Computed values

Zr3N2O3 (Cmc2_1) | DFT (r2SCAN) | maximum distance from N to its first-shell neighbors 2.241 Å
ScN (P-6m2) | DFT (LDA) | average volume per atom 11 Å^3/atom; vs measured: ScN (Fm-3m): volume = 11.46 Å³/atom (diffraction)
TiO2 (P3_121) | rigid-ion Morse (force field) | average volume per atom 19 Å^3/atom; vs measured: TiO2 (P42/mnm): volume = 10.39 Å³/atom (300 K, diffraction)
InHfN2F (P-6m2), in the unit cell of GaHfN2F | DFT (PBE) | mean distance to the closest neighbouring atom 2.030 Å | mean distance d_avg of the 5 nearest atoms from the In site 1.976 Å
orthorhombic SiSe2, +1.5% biaxial strain parallel to (001), zero out-of-plane strain | rev-vdW-DF2 | conduction-band effective mass 0.62 mₑ
MoS2, nanosheet | DFT (PBEsol) | a 3.140 Å | mean distance to the closest neighbouring atom 2.391 Å | thickness d from the bottommost to the topmost atom 3.118 Å
Hf2ZrSiO8 (Cm), at 2.5 GPa | DFT (PBE) (remark: doubtful) | conduction-band effective mass 3.14 mₑ
SiO2 (P6_222), (0001) plane strained biaxially by -1% | PBE+D3(BJ) (remark: doubtful) | hole effective mass mh* harmonically averaged over directions 2.357 mₑ
ThFe2 (Fd-3m), at 3 GPa | DFT (PBEsol) | magnetic moment per atom 0.9 Bohr magnetons per atom
HfTaNbZrO8 (Cmm2) | PET-OMat-S (machine-learned potential) (remark: without LO-TO splitting) | highest Γ-point phonon frequency 664 cm⁻¹
Sr2HfSnO6 (P4/mmm) | HSE06@PBE | computed band gap 4.0 eV
fcc Pd | DFT (PBEsol) | density of states within about 0.2 eV of the Fermi energy 2.120 states/eV per atom | average electron speed at the Fermi level 2.954 10⁵ m/s | GH 53.61 GPa | Young's modulus E in the Hill approximation 147.9 GPa | elastic modulus C11 245.0 GPa | elastic modulus C12 183.2 GPa; vs measured: shear modulus = 44.1 GPa (polycrystal, 293 K), Young's modulus = 123 GPa (polycrystal, 293 K), C11 = 227 GPa (fcc, 300 K), C12 = 176.1 GPa (0 K, adiabatic)
La2FeNiGa4 (Amm2) | vdW-DF-C09 | density of states within about 0.2 eV of the Fermi energy 0.754 states/eV per atom | spin polarization near EF -9.97 % | maximum atom-resolved spin moment 1.955 μB
SiGeO4 (Cmmm) | HSE06@PBE | computed smallest direct gap 5.046 eV
Y6InGaC2 (Fm-3m), in the unit cell of Y6AlGaC2 | DFT (LDA) | computed band gap 0.0 eV
3R-MoSe2, (0001) plane strained biaxially by -1% | DFT (LDA) | computed band gap 0.8 eV; vs measured: MoSe2 (R3m): optical gap = 1.54 eV (nanostructure, 1 layer, photoluminescence)
CoFe (P4/nmm) | DFT (PBE) | density of states within about 0.2 eV of the Fermi energy 0.770 states/eV per atom | average electron speed at the Fermi level 3.849 10⁵ m/s | spin polarization near EF -22.54 % | maximum atom-resolved spin moment 2.386 μB; vs measured: Fe0.5Co0.5 (B2, Pm-3m): ordered moment = 3 μB (for Fe, ordered alloy, approximate value, polarised neutron diffraction)
GeSe2, sheet, +0.8% biaxial strain in its plane | DFT (PBEsol) | mean distance to the closest neighbouring atom 2.561 Å | thickness d from the bottommost to the topmost atom 3.009 Å | shortest Se–neighbor distance in the first coordination shell 2.561 Å | maximum distance from Se to its first-shell neighbors 2.561 Å
GaBAsP (R3m) | DFT (r2SCAN) | computed band gap 0.9 eV
MoReSe3Te (P3m1), at 1.5 GPa | rev-vdW-DF2 | density of states within about 0.2 eV of the Fermi energy 0.586 states/eV per atom | spin polarization near EF 8.12 % | maximum atom-resolved spin moment 0.324 μB
WCrCuAl5 (P4/mmm) | DFT (PBE) | ρ_calc 6.321 g cm⁻³ | mean distance to the closest neighbouring atom 2.652 Å | a 3.759 Å | c 8.074 Å | mean distance d_avg of the 12 nearest atoms from the Cr site 2.653 Å
In3P2Sb (P3m1) | PET-OMat-S (machine-learned potential) | lowest zone-center optical phonon frequency (negative if imaginary) 25.86 cm⁻¹
Mg2ZnPd (Fm-3m) | DFT (r2SCAN) (remark: doubtful: it includes the strain energy of another functional's geometry) | ΔEf -0.4 eV atom⁻¹
Re3C (Cmcm), at 6 GPa | DFT (PBE) | density of states within about 0.2 eV of the Fermi energy 0.293 states/eV per atom